C3Ge3Si4Sn2 (#156), biaxially strained by +2.4% in the (0001) plane by rev-vdW-DF2 (remark: doubtful) => strain energy 9.827 meV per atom, mean in-plane stress (negative in compression) 4.024 GPa
CGe3 (#156) by optB88-vdW => theoretical VBM–CBM gap 0.00 eV
Al3GaIn2N6 (#157), +1.2% [0001] uniaxial strain by GGA-PBE => directionally averaged hole effective mass (harmonic mean) 0.445 m_e, strain energy 1.551 meV per atom, σ_uniaxial (tensile > 0) 3.415 GPa
Ge2BiInS5 (P3m1) by rev-vdW-DF2 => mean atomic volume 22.3 Å3/atom
BaFeCu9As4 (C2/m) by GGA-PBE => lattice constant a 23.83 angstrom, b 4.013 angstrom, c lattice constant 9.976 angstrom, ∠(a, c) of the conventional cell 94.10 °
Al7GaN8 (#8), P = 5 GPa by GGA-PBEsol => directionally averaged hole effective mass (harmonic mean) 0.684 m_e
GeSb2Se4 (#119) by HSE => theoretical VBM–CBM gap 0.00 eV
pyrite-type O2Ru by LAK (remark: doubtful: it includes the strain energy of another functional's geometry) => enthalpy of formation -1.24 eV atom⁻¹ [observed: O2Ru (P42/mnm): formation enthalpy = -72.8 kcal/mol (298 K)]
O2Ti (#62) by GFN1-xTB (tight binding) (remark: doubtful: it relaxed to a cell whose proportions differ from the given one's by over 8%) => theoretical VBM–CBM gap 2.13 eV [observed: O2Ti (phase not stated): band gap = 3.0 eV (298 K)]
Br4MgZn (#65) by SevenNet-l3i5 (machine-learned potential) => lowest Γ-point phonon frequency excluding acoustic modes (imaginary reported as negative) -52.59 1/cm
Al2As3P3Sb4 (#156) by SevenNet-l3i5 (machine-learned potential) => enthalpy of formation -0.07 eV atom⁻¹
Zn7S4Se3 (R3m), R3m order with 29% unlike pairs by GGA-PBE => enthalpy of formation -0.75 eV atom⁻¹
AsS (C2/c) by rev-vdW-DF2 (remark: doubtful: it relaxed to a cell whose proportions differ from the given one's by over 8%) => ΔE (vs. P21/c phase) 4.79 meV per atom
BiSb5Te9, two-dimensional (2D) nanosheet, uniaxial Δa/a_0 = +2%, with a the shortest lattice vector by HSE06@PBE => electron affinity χ 4.34 eV
Ge2PbSi (#115) by GGA-PBEsol => enthalpy of formation 0.21 eV atom⁻¹
Br2H2K2Zn (#123) by AM05+U => theoretical VBM–CBM gap 1.00 eV
α-GaO4P by PBEsol+D3 => theoretical E_g (direct) 4.493 eV [observed: band gap = 7.1 eV]
cubic perovskite O3PbTi by PBEsol+U => mean atomic volume 12.2 Å3/atom [observed: O3PbTi (P4mm): volume = 12.68 Å³/atom (298 K, diffraction)]
O6Si2Zr (#5) by PET-MAD-S 1.6 (machine-learned potential) => mean atomic volume 15.5 Å3/atom
PtSn4 (Ccce), -0.75% biaxial strain in the (001) plane by AM05 => theoretical VBM–CBM gap 0.00 eV [observed: unstrained PtSn4 (orthorhombic PtSn4 type, Ccce): band gap = 0 eV (metallic, no gap)]
zinc-blende AlSb, biaxially strained by +3% in the (111) plane by r²SCAN+SOC => directionally averaged hole effective mass (harmonic mean) 0.167 m_e, strain energy 19.30 meV per atom, mean in-plane stress (negative in compression) 3.351 GPa [observed: unstrained AlSb (zincblende, F-43m): hole mass = 0.4 m_e (300 K)]
Ge3SiO8 (C2/m), -2.4% uniaxial strain along [001] by r²SCAN => lattice constant a 8.795 angstrom, b 5.677 angstrom, c lattice constant 4.258 angstrom, mass density 5.842 g/cc, mean distance to the closest neighbouring atom 1.820 angstrom, minimum first-shell coordination distance d_min of Ge 1.852 angstrom
AlGaIn2O6 (#146), under +1.5% shear between [11-20] and [1-100] by SevenNet-0 (machine-learned potential) => strain energy 0.599 meV per atom, shear component of the stress tensor 1.140 GPa
SrPbTi2O6 (P4/mmm), P4/mmm order with 67% unlike pairs by GGA-PBEsol (remark: doubtful: the cell's symmetry or starting geometry may have kept it from a lower structure) => mean atomic volume 12.0 Å3/atom
Ge2SSe3 (#5), +1.6% uniaxial deformation along [001], cell otherwise fixed by r²SCAN => theoretical VBM–CBM gap 2.18 eV
wurtzite GaP by GFN1-xTB (tight binding) => single-crystal elastic constant C44 32.36 GPa
F5Li2V (#15) by PBE+U => maximum site-projected spin moment 1.900 μB
ilmenite-type LiNbO3 (#148), biaxially strained by -2.4% in the (0001) plane by PET-OMat-S (machine-learned potential) (remark: without LO-TO splitting) => maximum zone-center phonon frequency (no LO-TO splitting) 772 1/cm [observed: unstrained LiNbO3 (R-3): highest zone-centre phonon = 738 cm⁻¹ (powder, Raman scattering)]
GaN8ScY6 (#12), +1% uniaxial deformation along [001], cell otherwise fixed by GGA-PBE => electron effective mass 0.22 m_e
AsCu2PPb (#99) by PET-OMat-S (machine-learned potential) => enthalpy of formation 0.08 eV atom⁻¹
Cd3STe2 (#8), biaxially strained by +1.2% in the (001) plane by r²SCAN => directionally averaged hole effective mass (harmonic mean) 0.236 m_e, strain energy 1.773 meV per atom, mean in-plane stress (negative in compression) 0.866 GPa
beta-N4Si3 (#176), P = 8 GPa by r²SCAN => theoretical E_g (direct) 5.326 eV [observed: N4Si3 (γ, spinel, Fd-3m) at ambient pressure: band gap = 5.05 eV (direct)]